Calculated properties

When FePt (R-3m, no. 166) is calculated with SevenNet-l3i5 (machine-learned potential), the formation energy is -0.1 eV/atom. Experimentally, FePt (P4/mmm) has a formation enthalpy of -45.9 kJ/mol (give or take 0.02). When RuNiAg5Al (Pmm2, no. 25) is calculated with DFT (r2SCAN), the magnetic moment is 0.2 μB/atom. We ran DFT-PBEsol on WFe2Zn (P4/mmm, no. 123) and found that its magnetic moment is 0.6 μB/atom. When Zr3Mn2Pd (P4/mmm, no. 123) is calculated with MACE-MPA-0 (machine-learned potential), the volume is 17 Å³/atom. We ran hybrid DFT (HSE06) on NaCu2VS4 (P-42m, no. 111) (fixed NaCu2VSe4 cell) (remark: doubtful) and found that its hole mass (harmonic mean over directions) is 0.825 m_e. When CsGdCdSe3 (Cmcm, no. 63) is calculated with DFT (r2SCAN), the magnetic moment is 1.2 μB/atom. When SrGa2 (P6/mmm, no. 191) (+4.5% strain along the [1-100] axis, no transverse cell relaxation) is calculated with LAK (remark: doubtful), the energy relative to the unstrained cell is 18.30 meV/atom. When SrAuAs (P-6m2, no. 187) (pressure: 2 GPa) is calculated with vdW-DF3-opt2, the density of states within about 0.2 eV of the Fermi level is 0.139 states/eV per atom. When Nb3GaN (Cmcm, no. 63) ((001)-plane biaxial strain: -0.8%) is calculated with hybrid DFT (HSE06), the computed band gap is 0.0 eV. We ran hybrid DFT (HSE06) on AuSn2Sb3 (Cc, no. 9) (remark: doubtful: it includes the strain energy of another functional's geometry) and found that its formation energy is 0.0 eV/atom. When SbGa3N2P2 (P3m1, no. 156) is calculated with MACE-MPA-0 (machine-learned potential), the volume is 17 Å³/atom. We ran PBEsol+SOC on Co2FeSi (Fm-3m, no. 225) ([001]–[110] shear strain: +5.4%) (remark: doubtful: the average over energy may be far from the value at the Fermi level itself, and can even change the other way) and found that its density of states within about 0.2 eV of the Fermi level is 1.155 states/eV per atom. We ran r²SCAN+rVV10 on FeCo4Sn5 (P4/mmm, no. 123) and found that its density of states within about 0.2 eV of the Fermi level is 0.354 states/eV per atom, its spin polarisation near the Fermi level is -24.33 % and its largest spin moment on one atom is 1.569 μB. When Ni6Mn5Fe (C2/m, no. 12) is calculated with MACE-MPA-0 (machine-learned potential), the volume is 12 Å³/atom. When InBPAs (Pmn21) is calculated with SCAN, the computed smallest direct gap is 0.483 eV. We ran DFT (r2SCAN) on zircon-type LuVO4 (I41/amd) (-1.5% biaxial strain in the (001) plane) and found that its volume is 13 Å³/atom. Experiment gives unstrained LuVO4 (I41/amd) a volume of 12.80 Å³/atom (298 K, diffraction).